formula	space group	case	theory	remark	mean atomic volume [Å^3/atom]	observed
c-BAs	-	-	PBE+D3(BJ)	-	13.6	volume 13.63 Å³/atom (diffraction)
Be	P6$_{3}$/mmc	at 2.5 GPa	MACE-MPA-0 (machine-learned potential)	-	7.7	Be (P63/mmc) at ambient pressure: volume 8.11 Å³/atom (diffraction)
B2 CaPd	-	-	PET-MAD-S 1.6 (machine-learned potential)	-	21.4	-
FeAg3	Pm-3m	-	DFT-PBEsol	not the ground state	15.7	-